Simulation summary

- tetragonal ordered Ba₀.₅Ca₀.₅FeO₃ [#123]: SevenNet-l3i5 (machine-learned potential) C44 57.06 GPa
- trigonal GaIn₂ [#164]: PW91 density of states within about 0.2 eV of the Fermi energy 0.401 states/eV per atom, average Fermi velocity 12.70 10⁵ m/s
- tetragonal Pb₃HgSnS₅ [#107], at a pressure of 4 GPa: GGA-PBEsol lattice parameter a 4.037 Å, unit-cell edge length c 28.18 Å, calculated density 7.965 g/cm3, average nearest-neighbor distance 2.746 Å, distance from sulfur to the closest atom in its first coordination shell 2.636 Å, longest S–neighbour distance in the first coordination sphere 2.970 Å
- ordered InTe₀.₅Se₀.₂₅S₀.₂₅, sheet, uniaxial Δa/a_0 = -1.5%, with a the shortest lattice vector: HSE06@PBE calculated minimum direct band gap 1.527 eV
- tetragonal Ca₄NSbBr₂ [#119], at a pressure of 3 GPa: GGA-PBEsol (remark: doubtful) harmonic mean of the directional hole effective masses 0.822 m_0
- spinel CoNi2S4 [Fd-3m], -2.4% biaxial strain in the (001) plane: PET-OMAD-S (machine-learned potential) volume per atom 13.7 Å³ per atom
- tetragonal ScCd₄ [#87], uniaxial [001] strain of -1%: GGA-PBEsol DOS(E_F) 0.526 states/eV per atom, ΔE vs. the undeformed cell 0.602 meV per atom, uniaxial stress σ (positive in tension) -0.781 GPa
- Cd2TeS [P4/mmm]: LDA lowest zone-center optical phonon frequency (negative if imaginary) -52.47 cm-1
- 1T-VSe₂ [#164]: r²SCAN density of states within about 0.2 eV of the Fermi energy 0.490 states/eV per atom, average Fermi velocity 1.957 10⁵ m/s, DOS spin polarization near E_F 81.44 %, highest spin magnetic moment among all atomic sites 1.368 Bohr magnetons
- WMoO6 [Pmm2], -1% biaxial strain in the (010) plane: GGA-PBEsol calculated E_gap 0.19 eV
- orthorhombic Pb₂AlNbO₆ [#25], biaxially strained by +1.5% in the (001) plane: PET-MAD-S 1.6 (machine-learned potential) ΔE vs. the undeformed cell 4.830 meV per atom, direction-averaged in-plane stress σ_ip (positive for tension) 4.191 GPa
- Pt4GeSi [C2/m]: GGA-PBE volume per atom 16.1 Å³ per atom
- hexagonal Cu₄In [#187]: GGA-PBE (remark: doubtful: it includes the strain energy of another functional's geometry) formation energy 0.24 eV per atom
- monoclinic ordered Ta₀.₂₅Nb₀.₇₅As₀.₅P₀.₅ [#8]: MACE-MPA-0 (machine-learned potential) (remark: without LO-TO splitting) highest-frequency Γ mode without LO–TO splitting 308 cm-1
- tetragonal KCuO [#139]: GGA-PBE electron effective mass m* 0.59 m_0
- cubic Gd₃Cu₃Bi₄ [#220]: PBE+U formation energy -0.52 eV per atom
- tetragonal ScTaO₄ [#115], at the lattice parameters of LuTaO₄: r²SCAN calculated minimum direct band gap 3.278 eV
- rhombohedral MnFeC₂O₆ [#148]: r2SCAN+rVV10 formation energy -1.62 eV per atom
- rhombohedral ordered Cd₀.₂₅Zn₀.₇₅S₀.₇₅Se₀.₂₅ [#160], biaxially strained by +2% in the (0001) plane: GGA-PBEsol volume per atom 21.9 Å³ per atom
- LaScTa2O8 [Cm]: GGA-PBEsol harmonic mean of the directional hole effective masses 4.164 m_0
- orthorhombic CuInAl [#38], uniaxial [100] strain of +0.5%: CHGNet 0.3.0 (machine-learned potential) (remark: doubtful: it relaxed to a cell whose proportions differ from the given one's by over 8%) volume per atom 17.6 Å³ per atom
- fluorite ZrO₂, at a pressure of 12 GPa: GGA-PBEsol lattice parameter a 4.995 Å, calculated density 6.567 g/cm3, average nearest-neighbor distance 2.163 Å, distance from zirconium to the closest atom in its first coordination shell 2.163 Å, longest Zr–neighbour distance in the first coordination sphere 2.163 Å, ΔV/V_0 -4.215 %; vs measured: ZrO2 (cubic, Fm-3m) at ambient pressure: density 5.89 g/cm³ (single crystal, synthetic gem cubic zirconia); ZrO2 (fluorite, Fm-3m) at ambient pressure: a = 5.07 Å
- spinel CdCr₂O₄, NM calculation: GGA-PBEsol volume per atom 10.9 Å³ per atom; vs measured: CdCr2O4 (Fd-3m): volume 11.34 Å³/atom (diffraction)
- orthorhombic RbVCrO₆ [#74], at a pressure of 4 GPa: r2SCAN+rVV10 electron effective mass m* 0.48 m_0